Simulation summary

According to LDA+SOC, ZnTe has a calculated bandgap of 1.00 eV. As measured, it has a band gap of 2.26 eV (bulk).
According to TPSS, Ba2Cd3Ag (R-3m) has a calculated bandgap of 0.00 eV.
At the LAK level, AlInGaBAs4 (Pm) shows a calculated bandgap of 0.82 eV.
According to DD-r2SCANH, HgBe3S3Se (R3m) (+1% [11-20] uniaxial strain) has a calculated bandgap of 2.65 eV.
According to PBE0, rock-salt CaSe (Fm-3m) has a calculated bandgap of 3.71 eV. Experiment gives CaSe (Fm-3m) a band gap of 3.85 eV.
According to HSE06 hybrid DFT, infinite-layer SrCuO2 (P4/mmm) (shear strain of +6.75% between the [110] and [001] directions) has a calculated bandgap of 0.00 eV. When unstrained SrCuO2 (Cmcm) is measured, the band gap is 1.42 eV (single crystal, 300 K, polarized absorption).
According to GW (G₀W₀@HSE06), Sr6SSe3Te2 (C2/m) has a calculated bandgap of 3.19 eV.
According to HSE06 hybrid DFT, IrAgCu2 (P4/mmm) (at p = 2.5 GPa) has a calculated bandgap of 0.00 eV.
At the DFT (PBEsol) level, MgGa2SiN4 (I-42m) shows a calculated bandgap of 2.78 eV.
At the TM level, BaCuAs2 (Cmcm) shows a calculated bandgap of 0.00 eV.
According to r2SCAN+rVV10, Ti3Te2 (I4/mmm) (at the lattice parameters of Hf3Te2) has a calculated bandgap of 0.00 eV.
According to evGW0@r2SCAN, Ba3SSe2 (P-3m1) (at the lattice parameters of Pb3SSe2) has a calculated bandgap of 2.81 eV.
At the HSE06 hybrid DFT level, LaYCu2Ga2 (P-3m1) shows a calculated bandgap of 0.00 eV.
At the DFT-LDA level, Sr4As (Pm-3m) shows a calculated bandgap of 0.00 eV.
According to DSH, MgGeSe2 (P63mc) has a calculated bandgap of 1.95 eV.
According to DD-RSH-CAM, PbCd2Te3 (Imm2) has a calculated bandgap of 1.99 eV.